{"compound": "Sr3BaP2Br2", "space_group": "No. 8", "method": "r2SCAN meta-GGA", "enthalpy of formation [eV/atom]": -1.8}
{"compound": "β-SbO2", "method": "HSE06 hybrid DFT", "calculated E_gap [eV]": 3.5, "experiment": "SbO2 (Pna21): band gap = 3.26 eV (powder, UV-vis absorption at room temperature)"}
{"compound": "TlFeO(OH)3", "space_group": "P1", "method": "r2SCAN+U+rVV10", "enthalpy of formation [eV/atom]": -1.1}
{"compound": "RuNaB2O6", "space_group": "No. 4", "method": "r2SCAN meta-GGA", "magnetic moment per atom [μB/atom]": 0.0}
{"compound": "AuRbBr4", "space_group": "No. 15", "method": "DFT (PBE)", "atomic volume [A^3/atom]": 38, "experiment": "AuRbBr4 (P21/c): volume = 33.87 Å³/atom (diffraction)"}
{"compound": "FeRhO4H2", "space_group": "No. 14", "method": "r2SCAN meta-GGA", "largest atom-resolved magnetic moment [μB]": 3.83, "magnetic polarization J [T]": 0.00, "E(lowest non-FM order) − E(FM) [meV per magnetic atom]": -155}
{"compound": "CuZrSiAs", "space_group": "No. 129", "method": "r2SCAN+rVV10", "magnetic moment per atom [μB/atom]": 0.0}
{"compound": "SnCaCs2Po4", "space_group": "No. 121", "method": "r2SCAN+rVV10", "enthalpy of formation [eV/atom]": -0.9}
{"compound": "AuLaTe", "space_group": "No. 62", "method": "r2SCAN meta-GGA", "enthalpy of formation [eV/atom]": -1.3}
{"compound": "TaPrNaKO5", "space_group": "No. 129", "method": "r2SCAN+rVV10", "enthalpy of formation [eV/atom]": -3.0}
{"compound": "hexagonal Sm2O3", "space_group": "No. 164", "method": "DFT (PBE)", "atomic volume [A^3/atom]": 15, "experiment": "Sm2O3 (C2/m): volume = 14.97 Å³/atom (diffraction)"}
{"compound": "IrOsTaZr", "space_group": "No. 47", "method": "DFT (PBE)", "G [GPa]": 73.8, "elastic modulus (E) [GPa]": 199}